DFT results

| compound | symmetry | system | theory | atomic volume [Å3/atom] | experiment |
|---|---|---|---|---|---|
| CdZn2S3 | P3m1 | - | r²SCAN | 21.4 | - |
| SnSiS4 | P-4m2 | - | LDA | 21.7 | - |
| NbFe6Pb6 | P6/mmm | - | GGA-PBEsol | 17.8 | - |
| InNi3F7 | Imma | - | PBE+U | 13.1 | - |
| BaCl2 | P-62m | -1.5% uniaxial strain along [11-20] | PBE+D3 | 30.1 | unstrained BaCl2 (Fm-3m): volume = 32.95 Å³/atom (diffraction) |
| MoReSe4 | P-6m2 | at 1.5 GPa | PBE+D3(BJ) | 18.9 | - |
| Ag2AuBi | F-43m | - | GGA-PBEsol | 20.0 | - |
| chalcopyrite ZnSiAs2 | I-42d | - | GGA-PBEsol | 21.4 | - |